| Compound | Space group | System | Functional | Remark | Result | measured |
|---|---|---|---|---|---|---|
| Li2SO4 | Cmcm | neutral O vacancy (3-fold site), 42-atom cell | DFT-HSE06 | - | calculated largest energy gap near the Fermi level 7.458 eV; calculated HOMO-LUMO gap 7.458 eV | - |
| arsenic(V) sulfide | C2/c | selenium-on-sulfur substitution (site 2 of 3), 5% Se-doped | GW (G0W0@r2SCAN) | - | calculated largest energy gap near the Fermi level 2.311 eV; calculated HOMO-LUMO gap 2.311 eV | undoped As2S5 (amorphous): optical gap = 2.2 eV (optical absorption edge) |
| Ga4Se3S | P-6m2 | - | rVV10 | - | calculated largest energy gap near the Fermi level 0.338 eV; calculated HOMO-LUMO gap 0.338 eV | - |
| CdPb3S2Te2 | Pm | silver-on-cadmium substitution, sublattice concentration 1/4 | DFT-HSE06 | - | calculated largest energy gap near the Fermi level 0.713 eV; calculated HOMO-LUMO gap 0.000 eV | - |
| β-germanium(IV) nitride | P63/m | iron-on-germanium substitution, sublattice concentration 1/18 | CAM-B3LYP | doubtful | calculated largest energy gap near the Fermi level 3.983 eV | - |
| Bi3S3SbTe3 | Cm | - | HISS | - | calculated largest energy gap near the Fermi level 0.868 eV; calculated HOMO-LUMO gap 0.868 eV | - |
| francium tin bromide FrSnBr3 | Pm-3m | - | DFT-HSE06 | - | calculated largest energy gap near the Fermi level 0.963 eV; calculated HOMO-LUMO gap 0.963 eV | - |
| MgO6Si2Sn | - | two-dimensional crystal | DFT-HSE06 | - | calculated largest energy gap near the Fermi level 4.573 eV; calculated HOMO-LUMO gap 4.573 eV | - |
| indium gallium aluminum antimonide InGa4AlSb6 | Pm | neutral gallium vacancy defect (site 2 of 4), supercell of 24 atoms | DFT-HSE06 | - | calculated largest energy gap near the Fermi level 0.642 eV; calculated HOMO-LUMO gap 0.000 eV | - |
| K2TeI4 | I4/mmm | Se substituting for I, 1 in 16 | N12-SX | - | calculated largest energy gap near the Fermi level 1.210 eV; calculated HOMO-LUMO gap 1.031 eV; cell spin magnetic moment 1 μB; maximum site-projected spin moment 0.392 μB | - |
| ordered WS0.5Te1.5 | P-3m1 | chromium-on-tungsten substitution (next to 6 Te), sublattice concentration 1/12 | B3PW91 | - | calculated largest energy gap near the Fermi level 0.916 eV; calculated HOMO-LUMO gap 0.916 eV | - |
| Al4As4CdS | R3m | germanium-on-aluminum substitution (site 3 of 4), sublattice concentration 1/16 | DFT-PBEsol | doubtful: the moment doesn't fit the electron count, so bands are partly filled on this k-mesh | calculated largest energy gap near the Fermi level 0.673 eV; calculated HOMO-LUMO gap 0.000 eV | - |
| ordered Mg0.5Hg0.5Se | Pna21 | gold-on-magnesium substitution, sublattice concentration 1/8 | DFT-HSE06 | - | calculated largest energy gap near the Fermi level 1.058 eV; calculated HOMO-LUMO gap 0.000 eV | - |
| HfGe2Si3N8 | C2/m | In substituting for Si (6-fold site), 1 in 6 | MS1 | doubtful | calculated largest energy gap near the Fermi level 1.156 eV | - |
| Bi2Se2Te | - | sulfur-on-selenium substitution (3-fold site) in a sheet, 12.5% S-doped | sX-LDA | - | calculated largest energy gap near the Fermi level 1.201 eV; calculated HOMO-LUMO gap 1.201 eV | - |
| indium telluride In7Te10 | R32 | germanium-on-indium substitution (site 3 of 3), sublattice concentration 1/14 | PBE0-1/3 | doubtful | calculated largest energy gap near the Fermi level 1.503 eV; calculated HOMO-LUMO gap 1.503 eV | - |
| cesium palladium mercury chloride Cs2PdHgCl6 | I4/mmm | - | RS-DDH | - | calculated largest energy gap near the Fermi level 3.065 eV; calculated HOMO-LUMO gap 3.065 eV | - |
| magnesium selenide | R3m | iodine-on-selenium substitution (site 3 of 3), sublattice concentration 1/12 | HISS | - | calculated largest energy gap near the Fermi level 2.598 eV; calculated HOMO-LUMO gap 0.637 eV; cell spin magnetic moment 1 μB; maximum site-projected spin moment 0.052 μB | undoped MgSe (zinc blende, F-43m): band gap = 4.05 eV (300 K) |
| distrontium stannate | P42/ncm | - | r2SCAN+D3(BJ)-ATM | - | calculated largest energy gap near the Fermi level 3.686 eV; calculated HOMO-LUMO gap 3.686 eV | Sr2SnO4 (Cmce): optical gap = 4.6 eV (roughly, at an unstated temperature, by optical absorption) |
| MgGaAlO4 | C2/m | Cd substituting for Ga, 1 in 6 | DFT-HSE06 | - | calculated largest energy gap near the Fermi level 4.113 eV; calculated HOMO-LUMO gap 0.746 eV; cell spin magnetic moment 1 μB; maximum site-projected spin moment 0.407 μB | - |
| rubidium cadmium zirconium fluoride RbCdZrF7 | Cmcm | aluminum-on-cadmium substitution, sublattice concentration 1/4 | r2SCAN+D3(BJ)-ATM | - | calculated largest energy gap near the Fermi level 5.301 eV; calculated HOMO-LUMO gap 0.000 eV | - |
| yttrium gallium aluminum nitride YGaAl6N8 | P-42m | - | B1WC | - | calculated largest energy gap near the Fermi level 3.878 eV; calculated HOMO-LUMO gap 3.878 eV | - |
| In5AlAs6 | P31m | neutral In vacancy (site 1 of 2), 36-atom cell | DD-RSH-CAM | doubtful: the step to a band edge, which was taken from another method's bands, may not hold here | calculated largest energy gap near the Fermi level 0.313 eV | - |
| BaAgF5 | P-1 | neutral F vacancy (site 3 of 5), 28-atom cell | rMS-RPBEl | doubtful: a label or description may not fit the structure that was computed | calculated largest energy gap near the Fermi level 3.734 eV; calculated HOMO-LUMO gap 0.284 eV | - |